{"compound": "cobalt nickel silicide CoNi3Si2", "space_group": "Pmc21, No. 26", "method": "r2SCAN", "average volume per atom [A^3/atom]": 11}
{"compound": "cesium magnesium fluoride CsMgF3", "space_group": "Pm-3m, No. 221", "method": "PBEsol", "average volume per atom [A^3/atom]": 15}
{"compound": "lead hafnium ruthenium oxide Pb2HfRuO6", "space_group": "Fm-3m, No. 225", "system": "uniaxial strain ε = +2.25% along [110]", "method": "MACE-MPA-0 (machine-learned potential)", "average volume per atom [A^3/atom]": 14}
{"compound": "cubic SrSi2", "system": "(111) biaxial strain, ε = -4.5%", "method": "PET-OMat-S (machine-learned potential)", "average volume per atom [A^3/atom]": 22, "experiment": "unstrained SrSi2 (P4132): volume = 23.26 Å³/atom (diffraction)"}
{"compound": "bromargyrite (AgBr)", "system": "(111) biaxial strain, ε = +1%", "method": "PBEsol", "average volume per atom [A^3/atom]": 23, "experiment": "unstrained AgBr (Fm-3m): volume = 24.04 Å³/atom (diffraction)"}
{"compound": "intermetallic Co2Pd2Mn", "space_group": "R3m, No. 160", "system": "(0001) biaxial strain, ε = -1.2%", "method": "PBEsol", "average volume per atom [A^3/atom]": 13}
{"compound": "vanadium cobalt nickel silicide VCoNiSi3", "space_group": "R3m, No. 160", "system": "uniaxial strain ε = +3.6% along [0001]", "method": "PET-OMat-S (machine-learned potential)", "average volume per atom [A^3/atom]": 13}
{"compound": "WSSe", "space_group": "P-6m2", "system": "+1% biaxial strain in the (0001) plane", "method": "PBE+D3(BJ)", "average volume per atom [A^3/atom]": 19}
{"compound": "CsCl-type CoAl", "system": "under 9 GPa", "method": "CHGNet 0.3.0 (machine-learned potential)", "average volume per atom [A^3/atom]": 11}
{"compound": "LiHP2O6", "space_group": "R32", "method": "PBE+D3(BJ)", "average volume per atom [A^3/atom]": 7}
{"compound": "Au", "space_group": "Fm-3m, No. 225", "system": "under 4 GPa", "method": "PBEsol", "average volume per atom [A^3/atom]": 17, "experiment": "Au (Fm-3m) at ambient pressure: volume = 16.96 Å³/atom (diffraction)"}
{"compound": "molybdenum phosphide MoP", "space_group": "P63/mmc, No. 194", "method": "SevenNet-0 (machine-learned potential)", "average volume per atom [A^3/atom]": 15, "experiment": "MoP (P-6m2): volume = 14.35 Å³/atom (diffraction)"}
{"compound": "strontium calcium titanium oxide SrCaTiO4", "space_group": "I4mm, No. 107", "system": "(001) biaxial strain, ε = -1%", "method": "rigid-ion Morse (force field)", "average volume per atom [A^3/atom]": 13}
{"compound": "ordered PtNiSi0.5Ge1.5", "space_group": "Pm, No. 6", "system": "uniaxial strain ε = +3.6% along [010]", "method": "PBE", "average volume per atom [A^3/atom]": 15}
{"compound": "silver cadmium nickel selenide Ag3CdNiSe4", "space_group": "P-43m, No. 215", "system": "uniaxial strain ε = -0.5% along [001]", "method": "PBE", "average volume per atom [A^3/atom]": 25}
{"compound": "intermetallic LuGa3", "space_group": "Pm-3m, No. 221", "method": "PBE", "average volume per atom [A^3/atom]": 19, "experiment": "volume = 18.11 Å³/atom (diffraction)"}